First-principles data

Calculations on WZrC$_2$ [R-3m, rhombohedral] with vdW-DF3-opt1 yield a mean atomic volume of 11.4 Å³/atom.
With PET-OMAD-S (machine-learned potential), we obtain for magnesium selenate [I-4, tetragonal] a mean atomic volume of 18.7 Å³/atom.
With DFT (LDA), we obtain for Ba$_2$AgSi [R3m, rhombohedral] a mean atomic volume of 36.0 Å³/atom.
With DFT (r2SCAN), we obtain for Rb$_2$LiIrI$_6$ [P-3m1, trigonal] a mean atomic volume of 39.4 Å³/atom.
Calculations on In$_3$Ga$_2$AlSb$_6$ [Pmm2, orthorhombic] with DFT (r2SCAN) yield a mean atomic volume of 32.0 Å³/atom.
With DFT (r2SCAN), we obtain for HgInNO [Pmc21] a mean atomic volume of 16.7 Å³/atom.
Calculations on RhPdZnAl [P4mm] (at 12 GPa) with DFT (LDA) yield a mean atomic volume of 12.5 Å³/atom.
Calculations on Hf2CuGa [Fm-3m] with DFT (r2SCAN) yield a mean atomic volume of 17.3 Å³/atom.
With HSEsol, we obtain for PtNi$_2$Ga [P4/mmm, tetragonal] a mean atomic volume of 12.3 Å³/atom.
With DFT (LDA), we obtain for CoNiGe$_4$ [R-3m, rhombohedral] (2.5 GPa) a mean atomic volume of 14.1 Å³/atom.
With HSE06+D3(BJ), we obtain for Th$_3$Te$_3$H$_3$IBr$_2$ [Cm, monoclinic] a mean atomic volume of 25.4 Å³/atom.
With rVV10, we obtain for elemental fluorine [Fmmm, orthorhombic] (1 GPa) (remark: doubtful: two programs disagree under rVV10) a mean atomic volume of 13.1 Å³/atom.
With DFT (PBEsol), we obtain for Mg$_2$ZnAl [P6$_3$/mmc, hexagonal] a mean atomic volume of 18.9 Å³/atom.
Calculations on Ni$_3$In$_2$Se$_2$ [R-3m, rhombohedral] (16 GPa) with hybrid DFT (HSE06) yield a mean atomic volume of 14.9 Å³/atom.
With DFT (r2SCAN), we obtain for BeHg$_4$S$_3$Te$_2$ [R3m, rhombohedral] a mean atomic volume of 27.1 Å³/atom.
With PET-OMat-S (machine-learned potential), we obtain for Ga$_3$NAs$_2$ [I-4m2, tetragonal] (+1.5% (001) biaxial strain) a mean atomic volume of 19.5 Å³/atom.
Calculations on Pb$_3$CdSe$_2$Te$_2$ [R3m, rhombohedral] with DFT (LDA) yield a mean atomic volume of 36.0 Å³/atom.
With DFT (PBEsol), we obtain for Sc$_3$In$_3$SnGe$_2$Al$_3$ [P-1, triclinic] a mean atomic volume of 19.5 Å³/atom.
Calculations on CsKBrI [R3m] with DFT (PBEsol) yield a mean atomic volume of 44.6 Å³/atom.
With DFT (PBEsol), we obtain for MoPt$_3$ [R-3m, rhombohedral] a mean atomic volume of 15.0 Å³/atom.
With r2SCAN+D3(BJ), we obtain for rock-salt indium mononitride a mean atomic volume of 12.5 Å³/atom. Experiment gives InN (P63mc) a volume of 15.39 Å³/atom (diffraction).
Calculations on MoSSe [Cm, monoclinic] with r2SCAN+rVV10 yield a mean atomic volume of 19.4 Å³/atom.
With hybrid DFT (HSE06), we obtain for Rb$_2$AsPSe$_6$ [Imm2, orthorhombic] a mean atomic volume of 34.2 Å³/atom.
Calculations on Mg2LaYZn4In2 [C222] with rev-vdW-DF2 yield a mean atomic volume of 21.6 Å³/atom.
With PET-OMat-S (machine-learned potential), we obtain for V6Cr3Mo [Amm2] a mean atomic volume of 13.0 Å³/atom.
Calculations on CaGeN [P4/nmm, tetragonal] (+1% [001] uniaxial strain) with DFT (PBEsol) yield a mean atomic volume of 15.7 Å³/atom.
With rMS-RPBEl, we obtain for RbAg$_3$Te$_2$ [P-3m1, trigonal] (-0.8% (0001) biaxial strain) a mean atomic volume of 40.8 Å³/atom. When unstrained RbAg3Te2 (C2/m) is measured, the volume is 28.47 Å³/atom (diffraction).
Calculations on CuInSSe [I2$_1$2$_1$2$_1$, orthorhombic] with SevenNet-0 (machine-learned potential) yield a mean atomic volume of 23.5 Å³/atom.
Calculations on MgZn$_4$S$_5$ [I-4, tetragonal] with DFT (LDA) yield a mean atomic volume of 19.3 Å³/atom.
With DFT (PBEsol), we obtain for PdAg [P-6m2, hexagonal] a mean atomic volume of 15.5 Å³/atom.
With MACE-MPA-0 (machine-learned potential), we obtain for GaScIn$_2$N$_4$ [Cm, monoclinic] a mean atomic volume of 11.8 Å³/atom.
Calculations on aluminium monotelluride [Fm-3m, cubic] (+0.75% [001] uniaxial strain) with PET-OMAD-S (machine-learned potential) yield a mean atomic volume of 24.2 Å³/atom.